Calculated properties

PBE+U run on Mn₇V₂O₁₀ (space group P1̄, #2) (remark: the magnetic order is undecided) finished: maximum local magnetic moment = 4.23 μB, Js = 0.05 T, magnetic energy difference ΔE = E_other − EFM (lowest-energy other order) = -35 meV per magnetic atom
r2SCAN+U run on sodium ferrite (NaFeO₂) (space group P6₃mc, #186) finished: maximum local magnetic moment = 4.02 μB, Js = 0.00 T, magnetic energy difference ΔE = E_other − EFM (lowest-energy other order) = -1 meV per magnetic atom [experiment: NaFeO2 (R-3m): saturation moment per atom 1.25 μB (in a saturating field, pulsed-field magnetization to 25 T); NaFeO2 (β, Pna21): ordered moment 4.2 μB (for Fe, 290 K)]
PBE run on Mn₂Co₄BeSi (space group P4/mmm, #123) finished: maximum local magnetic moment = 2.48 μB, Js = 1.10 T, absolute value of the spin polarization at EF = 88 %, magnetic energy difference ΔE = E_other − EFM (lowest-energy other order) = 55 meV per magnetic atom
r2SCAN+U run on MnVAsO₆ (space group P312, #149) finished: maximum local magnetic moment = 4.26 μB, Js = 0.62 T, magnetic energy difference ΔE = E_other − EFM (lowest-energy other order) = 2 meV per magnetic atom
r2SCAN+U run on Pb₂Fe₃O₆Cl (space group P1̄, #2) (remark: the magnetic order is undecided) finished: maximum local magnetic moment = 3.96 μB, Js = 0.29 T, magnetic energy difference ΔE = E_other − EFM (lowest-energy other order) = -5.2 meV per magnetic atom
r2SCAN+U run on CaMnIrO6 (space group P312) finished: maximum local magnetic moment = 2.58 μB, Js = 0.00 T, magnetic energy difference ΔE = E_other − EFM (lowest-energy other order) = -94 meV per magnetic atom
r2SCAN+rVV10 run on cubic perovskite CsEuF₃ (remark: the magnetic order is undecided) finished: maximum local magnetic moment = 6.70 μB, Js = 0.76 T, absolute value of the spin polarization at EF = 90 %, magnetic energy difference ΔE = E_other − EFM (lowest-energy other order) = 3 meV per magnetic atom
r2SCAN run on Co₂HfGe (space group Fm3̄m, #225) finished: maximum local magnetic moment = 1.19 μB, Js = 0.43 T, absolute value of the spin polarization at EF = 100 %, magnetic energy difference ΔE = E_other − EFM (lowest-energy other order) = 142 meV per magnetic atom
r2SCAN run on MgMnFeOsO₆ (space group R3, #146) finished: maximum local magnetic moment = 3.78 μB, Js = 0.33 T, magnetic energy difference ΔE = E_other − EFM (lowest-energy other order) = -81 meV per magnetic atom
r2SCAN+U run on MnScF₆ (space group C2/c, #15) (remark: the magnetic order is undecided) finished: maximum local magnetic moment = 3.30 μB, Js = 0.31 T, magnetic energy difference ΔE = E_other − EFM (lowest-energy other order) = 0.0 meV per magnetic atom
PBE run on LiLa2ReO6 (space group P21/c) finished: maximum local magnetic moment = 0.79 μB, Js = 0.00 T, magnetic energy difference ΔE = E_other − EFM (lowest-energy other order) = -3 meV per magnetic atom
r2SCAN+U+rVV10 run on Gd₂MnFeO₆ (space group P2₁/c, #14) (remark: the magnetic order is undecided) finished: maximum local magnetic moment = 6.86 μB, Js = 0.00 T, magnetic energy difference ΔE = E_other − EFM (lowest-energy other order) = -48 meV per magnetic atom
r2SCAN run on FeCo₂Ni (space group I4̄, #82) finished: maximum local magnetic moment = 2.96 μB, Js = 1.90 T, absolute value of the spin polarization at EF = 69 %, magnetic energy difference ΔE = E_other − EFM (lowest-energy other order) = 144 meV per magnetic atom
r2SCAN run on Mg₄Zr₅Zn (space group P4/mmm, #123) finished: maximum local magnetic moment = 0.56 μB, Js = 0.00 T, absolute value of the spin polarization at EF = 0.0 %, magnetic energy difference ΔE = E_other − EFM (lowest-energy other order) = 0.0 meV per magnetic atom
r2SCAN run on Fe4TeSe5 (space group P1) finished: maximum local magnetic moment = 3.40 μB, Js = 0.00 T
r2SCAN+U run on CoZrCl₅F (space group P1, #1) (remark: the magnetic order is undecided) finished: maximum local magnetic moment = 2.61 μB, Js = 0.17 T, magnetic energy difference ΔE = E_other − EFM (lowest-energy other order) = 0.0 meV per magnetic atom